With PBE, we obtain for CdMnSeTe (I-4m2) (remark: not the ground state) a volume of 30.7 Å³/atom.
With r²SCAN, we obtain for Au₃Cu₃Bi₂ (Amm2) a volume of 18.9 Å³/atom.
With r²SCAN, we obtain for Ag3Pt (Pm-3m) a volume of 16.7 Å³/atom.
With LAK, we obtain for NaLiCl2 (R-3m) a volume of 19.1 Å³/atom.
With PBEsol, we obtain for Ta₃NbO₁₀ (Pm) a volume of 13.8 Å³/atom.
With PET-OMAD-S+D3(BJ) (machine-learned potential), we obtain for spinel tin(IV) nitride a volume of 12.9 Å³/atom.
Calculations on InGa₂As₃ (Imm2) (-0.5% isotropic strain within the (010) plane) with PBEsol yield a volume of 24.2 Å³/atom.
Calculations on cesium thallium trichloride (Fm-3m) with r²SCAN yield a volume of 34.7 Å³/atom.
Calculations on KY₂AgO₄ (C2/m) with PET-MAD-S 1.6 (machine-learned potential) yield a volume of 15.1 Å³/atom.
With r²SCAN, we obtain for Mo₂RuCuAl₈ (Pmm2) (-1% isotropic strain within the (001) plane) a volume of 17.4 Å³/atom.
With LDA, we obtain for NbWSe3Te (P3m1) a volume of 21.2 Å³/atom.
Experiment gives CoO (Fm-3m) a volume of 9.71 Å³/atom (diffraction). With LAK, we obtain for rock-salt CoO (Fm-3m) (remark: not the ground state) a volume of 9.7 Å³/atom.
Calculations on LiTm4MnO8 (Cmmm) with PBE+U yield a volume of 11.4 Å³/atom.
Calculations on Ge₂STe (Pm) (+2% isotropic strain within the (001) plane) with PBEsol yield a volume of 25.0 Å³/atom.
Calculations on Hg2SSe (R3m) with Stillinger-Weber (force field) yield a volume of 26.6 Å³/atom.
Calculations on InAgBr₂ (R3m) (under 4 GPa) with PBEsol yield a volume of 26.5 Å³/atom.
With MACE-MPA-0 (machine-learned potential), we obtain for ZrHfO₄ (C2/m) a volume of 14.6 Å³/atom.
Calculations on Ca₃FeN₃ (P6₃/m) (+1% isotropic strain within the (0001) plane) with SevenNet-0 (machine-learned potential) yield a volume of 16.2 Å³/atom.
As measured, Si3N4 (P63/m) at ambient pressure has a volume of 10.39 Å³/atom (200 K, diffraction). Calculations on willemite-II Si3N4 (I-43d) (at 4 GPa) with PBEsol yield a volume of 9.5 Å³/atom.
Calculations on Sr₂NbZrO₆ (I4/m) with MACE-MPA-0 (machine-learned potential) yield a volume of 14.0 Å³/atom.
Calculations on SnPb₂CGe₂ (P3m1) with optB86b-vdW yield a volume of 25.4 Å³/atom.
Calculations on SnSi₄CGe₄ (R3m) with LAK yield a volume of 21.3 Å³/atom.
In experiments on unstrained BiPO4 (P21/m), the volume is 13.44 Å³/atom (diffraction). With PET-OMat-S (machine-learned potential), we obtain for bismuth(III) phosphate (Cmcm) (+0.75% isotropic strain within the (010) plane) a volume of 14.0 Å³/atom.
When MnS (F-43m) at ambient pressure is measured, the volume is 21.95 Å³/atom (diffraction). With PET-OMat-S (machine-learned potential), we obtain for MnS (P63/mmc) (at 2.5 GPa) a volume of 14.4 Å³/atom.
Calculations on Y2NBr3 (Ibam) (at 4.5 GPa) with r²SCAN yield a volume of 22.7 Å³/atom.
With PBEsol, we obtain for Ga4P3Sb (R3m) a volume of 22.1 Å³/atom.
Measurements on CaF2 (Fm-3m) find a volume of 13.59 Å³/atom (diffraction). With PBE, we obtain for fluorite calcium fluoride a volume of 14.1 Å³/atom.
Calculations on AgCuAs₂S₂ (Pmn2₁) (+0.5% isotropic strain within the (001) plane) with MACE-MPA-0 (machine-learned potential) yield a volume of 22.2 Å³/atom.
With r²SCAN, we obtain for Sc5Al3N8 (P-6m2) (P-6m2 order with 25% unlike pairs) a volume of 12.2 Å³/atom.
Measurements on Na2CuP (Cmcm) find a volume of 20.05 Å³/atom (diffraction). Calculations on Na₂CuP (Cmcm) with PET-MAD-S 1.6 (machine-learned potential) yield a volume of 19.3 Å³/atom.
Calculations on HfAs (Fm-3m) with RPBE yield a volume of 20.7 Å³/atom.
With WC, we obtain for AuInSn₂ (P-3m1) a volume of 26.0 Å³/atom.